Computed values

When TlF [Fm-3m] is calculated with GGA-PBE, the mean atomic volume is 23.2 Å³/atom. Experimentally, TlF (Pma2) has a volume of 20.52 Å³/atom (diffraction).
When zinc-blende GaSb [F-43m] (+2% biaxial strain in the (001) plane) is calculated with GGA-PBEsol, the mean atomic volume is 29.1 Å³/atom.
When ordered In0.75Ga0.25Te0.5Se0.5 [F222, #22] (+1% [001] uniaxial strain) is calculated with GGA-PBEsol, the mean atomic volume is 27.6 Å³/atom.
We ran GGA-PBE on Al2HfO6Sr [P4/mmm, #123] and found that its mean atomic volume is 10.2 Å³/atom.
When HfO8Ti2W [Pmmm, #47] is calculated with MACE-MPA-0 (machine-learned potential), the mean atomic volume is 11.7 Å³/atom.
We ran SevenNet-0 (machine-learned potential) on La2LuO6Sc [Pm, #6] and found that its mean atomic volume is 14.7 Å³/atom.
When ordered InTe0.5Se0.5 [P6_3mc, #186] is calculated with LDA, the mean atomic volume is 30.5 Å³/atom.
We ran MACE-MPA-0 (machine-learned potential) on La2NiO4 [Fmmm, #69] and found that its mean atomic volume is 13.6 Å³/atom. When La2NiO4 (Cmce) is measured, the volume is 13.44 Å³/atom (diffraction).
When ordered Hf0.5Zr0.5O2 [Pc, #7] is calculated with PET-OMat-S+D3(BJ) (machine-learned potential), the mean atomic volume is 11.2 Å³/atom.
We ran MACE-MPA-0+D3(BJ) (machine-learned potential) on Al3GaN6Sc2 [Cm, #8] and found that its mean atomic volume is 11.7 Å³/atom.
We ran GGA-PBEsol on Pb3ZrTi2O9 [Cmmm] (at 6 GPa) and found that its mean atomic volume is 12.4 Å³/atom.
When anhydrous zinc sulfate (ZnSO4) [F-43m, #216] (at 3 GPa) is calculated with SevenNet-l3i5 (machine-learned potential), the mean atomic volume is 19.4 Å³/atom. Measurements on ZnSO4 (Pnma) at ambient pressure find a volume of 11.55 Å³/atom (diffraction).
When silver monochloride (AgCl) [P6_3/mmc, #194] is calculated with GFN1-xTB (tight binding), the mean atomic volume is 25.9 Å³/atom. Experiment gives AgCl (Fm-3m) a volume of 21.33 Å³/atom (diffraction).
When CuLaO4Sr [Cmmm, #65] (-1.6% biaxial strain parallel to (001)) is calculated with r²SCAN, the mean atomic volume is 13.0 Å³/atom.
When PtSiZr [F-43m, #216] (-1.5% biaxial strain parallel to (001)) is calculated with PET-MAD-S 1.6+D3(BJ) (machine-learned potential), the mean atomic volume is 18.5 Å³/atom. As measured, unstrained PtSiZr (Pnma) has a volume of 16.17 Å³/atom (295 K, diffraction).
We ran GGA-PBEsol on Al2AuBi2 [C2/c, #15] and found that its mean atomic volume is 23.4 Å³/atom.